Calculated properties

zhangpeishanite (BaClF), (100) slab, slab thickness = 11.1 Å by HSE06@PBE → IP 7.16 eV
ordered PtS₀.₅Se₁.₅ [Cm] by PBE+D3(BJ) → density of states N(E) averaged over approximately EF ± 0.4 eV 0.233 states/eV per atom
CaF₈Mg₃ [Pm3̄m] by AM05 → calculated energy gap 6.31 eV
alpha-germanium(II) selenide [Pnma], ultrathin sheet, 2-layer stack by SCAN → calculated smallest direct gap 1.147 eV; vs expt.: GeSe (Pnma): smallest direct gap = 1.52 eV (nanostructure, 4 layers, diffuse reflectance)
Cs2SnGeBrCl5 [Pmmm] by PET-OMat-S (machine-learned potential) → K0 24 GPa
ordered Ga₀.₈Al₀.₂P₀.₄As₀.₆ [Cm], Se incorporated on the As sublattice (site 2 of 3), 1 of 9 replaced by LDA → calculated largest spacing between adjacent energy levels near the Fermi level 0.762 eV, calculated E_LUMO − E_HOMO 0.000 eV
ordered InSe₀.₅S₀.₅ [P3̄m1], ultrathin sheet, layer number N = 1 by PBE+D3(BJ) → electron effective mass m* 0.21 mₑ
Pt4SiGe [Cmmm], neutral Pt-on-Si antisite, 24-atom cell by PBE → mean radial displacement of the defect's first coordination shell (positive outward) 0.122 Å, largest displacement magnitude among host-lattice atoms 0.336 Å
hexagonal Na3Bi [P63/mmc], (0001) surface, 9.6 Å film by r2SCAN → γ_surf 0.28 J/m²
ordered Mg₀.₇₅Cd₀.₂₅Te [P4̄3m], neutral native Cd interstitial, 32-atom simulation cell by mBJ → calculated largest spacing between adjacent energy levels near the Fermi level 1.431 eV, calculated E_LUMO − E_HOMO 0.864 eV; vs expt.: Mg0.75Cd0.25Te (alloy, F-43m): band gap = 2.8 eV (film)
hexagonal rhenium diboride(101̄0) surface, slab thickness = 7.6 Å by PBE → vacuum work function 4.85 eV
Hf₃S₄Se₂, ultrathin sheet by r2SCAN → IP 6.25 eV